delta1-molybdenum mononitride, (11-20) facet, 12.8 Å thick | MACE-MPA-0 (machine-learned potential) | surface energy 2.04 J/m²
monoclinic Mg2GeSiN4 (space group Pc), S_N center (site 1 of 4), with 12.5% sulfur | LDA (remark: doubtful: the moment doesn't fit the electron count, so bands are partly filled on this k-mesh) | calculated widest gap near the Fermi level 2.569 eV | calculated gap between filled and empty levels 0.000 eV
NaHS, (100) film, about 11 Å thick (on the ordered crystal's own axes), with Ag for the outermost Na | HSE06@PBE | calculated smallest direct gap 2.914 eV
cubic PbSnMg4O8 (space group F-43m) | SevenNet-l3i5 (machine-learned potential) | volume 12.0 Å³ per atom
monoclinic aluminium bromide (AlBr3) (space group C2/m), 2D sheet, 3-layer stack | PBE+D3(BJ) | electron affinity 3.19 eV
trigonal Sn2AuLi (space group P-3m1) | LDA | formation energy -0.34 eV per atom
HfCo2 (space group Fd-3m), Ni substituting for Co, 1 in 16 | RPBE (remark: doubtful: it includes the strain energy of another functional's geometry) | substitution energy -0.27 eV
trigonal Al2Co (space group P-3m1), (10-10) facet, 9.5 Å thick | PBE | work function 4.19 eV
triclinic ordered Sb2Se1.5Te1.5 (space group P-1) | PBE+D3(BJ) | lattice constant a 4.144 Å | lattice constant b 7.133 Å | lattice constant c 10.15 Å
ZrTiSi2 (space group Pmn21), (100) surface, 5.6 Å film | MACE-MPA-0 (machine-learned potential) | surface energy 1.88 J/m²
pyrite-type silicon diarsenide (space group Pa-3), Si_i^× center, As-rich case, periodic cell with 24 atoms | PET-OMat-S (machine-learned potential) | formation energy 1.60 eV
GaB2P3 (space group Cmc21), Si substituting for B (site 2 of 2), 12.5% Si | PBE | lattice constant a 3.451 Å | lattice constant b 18.38 Å | lattice constant c 5.659 Å | mean distance from the doped site to its 4 nearest neighbours 2.220 Å | change in volume per atom 3.824 %
rutile WO2 (space group P42/mnm) | PET-OMAD-S (machine-learned potential) | volume 11.0 Å³ per atom [lab value: WO2 (P21/c): volume = 11.09 Å³/atom (diffraction)]
rhombohedral Zn3BeS4 (space group R3m), V_Zn^× center (site 2 of 3), relative to the pure elements, supercell of 32 atoms | PET-OMAD-S (machine-learned potential) | formation energy 3.97 eV
cubic ordered InAs0.25P0.75 (space group P-43m), In_As^× center, relative to the pure elements, supercell of 32 atoms | PET-OMat-S+D3(BJ) (machine-learned potential) | formation energy 2.35 eV
cubic ordered Al0.75In0.25P (space group P-43m) | GFN1-xTB (tight binding) | energy of mixing from InP and AlP in the F-43m structure -132.3 meV/atom
cubic InLuLi2 (space group Fm-3m), V_Lu^× center, relative to the pure elements, supercell of 32 atoms | PBE | formation energy 0.29 eV
rhombohedral elemental bismuth (space group R-3m), (11-20) facet, 4.5 Å thick | PBEsol | mean distance to the nearest neighbour 3.022 Å | distance between the film's outermost nuclei 1.925 Å | shortest distance between two atoms 3.022 Å
trigonal Hg2CdS3 (space group P3m1), Li_Cd center, 1 out of 4 | PBEsol | calculated widest gap near the Fermi level 0.271 eV | calculated gap between filled and empty levels 0.000 eV
cubic Pt2Th (space group Fd-3m), Lu_Th center, 1 out of 8 | PET-OMat-S (machine-learned potential) | substitution energy -0.55 eV
tetragonal ordered Mg0.5Cd0.5Te (space group I-42d) | MACE-MPA-0 (machine-learned potential) | volume 35.7 Å³ per atom
tetragonal ordered In0.25Ga0.75As (space group P-4m2), In_i^× center, cell size N_atoms = 32 | LDA | largest shift of a host atom 1.582 Å
Hf4CN3 (space group C2/m), (010) surface, 4.8 Å film | r²SCAN | mean distance to the nearest neighbour 2.204 Å | distance between the film's outermost nuclei 3.279 Å | shortest distance between two atoms 2.190 Å
rhombohedral Al2Hf5C3 (space group R-3m), Nb_Hf center (site 3 of 3), with 20% niobium | vdW-DF | density of states within about 0.4 eV of the Fermi level 0.307 states/eV per atom
calcite-type nickel(II) carbonate, Cr_Ni center, 1 out of 8 | r²SCAN | lattice constant a 4.612 Å | lattice constant c 14.70 Å | mean distance from the doped site to its 6 nearest neighbours 2.077 Å | change in volume per atom 1.224 %
α-quartz silicon dioxide, (0001) facet, 9.1 Å thick | PBE+D3(BJ) | ionization potential 8.12 eV [lab value: SiO2 (amorphous): ionisation energy = 9.4 eV]
rhombohedral Al5Ti2 (space group R-3m) | PBE | density of states within about 0.4 eV of the Fermi level 0.662 states/eV per atom
trigonal MoTiN (space group P31m), V_N^× center (site 2 of 2), relative to the pure elements, supercell of 27 atoms | PBE | formation energy 3.43 eV
InGaO3 (space group R-3), (0001) surface, 18.8 Å film | PBE+D3 (remark: doubtful: it includes the strain energy of another functional's geometry) | surface energy 1.53 J/m²
triclinic WVLi2O4 (space group P-1) | LDA+U | density of states within about 0.4 eV of the Fermi level 0.322 states/eV per atom
beta-MgPd3 (space group Pm-3m), neutral Pd vacancy, 32-atom cell, Pd-rich | PBE (remark: doubtful: it includes the strain energy of another functional's geometry) | formation energy 1.13 eV
NiFe (space group R-3m), (10-10) surface, 4.4 Å film | PBE | density of states within about 0.2 eV of the Fermi level 1.171 states/eV per atom | spin polarisation near the Fermi level -69.57 % | largest spin moment on one atom 2.879 μB